DFT results

| crystal | symmetry | case | theory | remark | result | experiment |
|---|---|---|---|---|---|---|
| CdHgTe3Zn | P3m1 | -1.2% biaxial strain in the (0001) plane | Stillinger-Weber (force field) | - | E(ε) − E(0) 2.466 meV per atom; average of the two in-plane principal stresses (tension taken as positive) -1.045 GPa | - |
| rock-salt calcium oxide | Fm-3m | at 3 GPa | PET-OMat-S (machine-learned potential) | without LO-TO splitting | maximum zone-center phonon frequency (no LO-TO splitting) 273 cm-1 | CaO (Fm-3m) at ambient pressure: highest zone-centre phonon = 295 cm⁻¹ (infrared dielectric response) |
| CO2V2 | - | freestanding sheet | PBE+SOC | - | near-Fermi-level density of states (DOS, window half-width ≈ 0.2 eV) 0.329 states/eV per atom | - |
| silica (SiO2) | I-42d | at 8 GPa | PET-OMAD-S+D3(BJ) (machine-learned potential) | - | H − H(Ibam) -298.8 meV per atom | - |
| N2NbZr | I4_1/amd | - | DFT-PBEsol | - | D(EF) 0.411 states/eV per atom | - |
| Ni | Fm-3m | spins alternating (111) planes | DFT (LDA) | doubtful: it includes the strain energy of another functional's geometry | ΔE relative to the ferromagnetic (FM) start 42.44 meV per Ni atom | - |
| Al2SeTe2 | R-3m | - | PBE+D3(BJ) | - | formation energy per atom -0.4 eV atom⁻¹ | - |
| NbWGeSi3 | Cm | at 8 GPa | DFT-PBE | - | near-Fermi-level density of states (DOS, window half-width ≈ 0.2 eV) 0.257 states/eV per atom | - |
| MoSeTe | P63mc | - | MACE-MPA-0+D3(BJ) (machine-learned potential) | - | bulk modulus K 49 GPa | - |
| HfTiO4 | P21 | - | DFT-PBE | doubtful: it includes the strain energy of another functional's geometry | formation energy per atom -3.3 eV atom⁻¹ | HfTiO4 (orthorhombic alpha-PbO2 type, disordered, Pbcn): formation enthalpy = -2034 kJ/mol (powder, 298 K, oxide-melt solution calorimetry with tabulated oxide enthalpies) |
| AgCrZrSe4 | P2/m | - | DFT (r2SCAN) | - | net magnetic moment μ 0.4 μB per atom | - |
| rock-salt silver fluoride | - | - | AM05 | - | volume per atom 15 Å3/atom | volume = 14.89 Å³/atom (diffraction) |
| Cl8NW2 | P-1 | -1% biaxial strain in the (001) plane | rev-vdW-DF2 | doubtful | near-Fermi-level density of states (DOS, window half-width ≈ 0.4 eV) 0.420 states/eV per atom | - |
| AgCoCu | P3m1 | - | EAM (force field) | - | volume per atom 14 Å3/atom | - |
| GeSe | - | sheet | PET-OMat-S (machine-learned potential) | - | lowest zone-centre optic mode frequency (negative when imaginary) 68.57 cm-1 | - |
| CsTiOSe | Pmm2 | - | DFT-PBE | - | volume per atom 28 Å3/atom | - |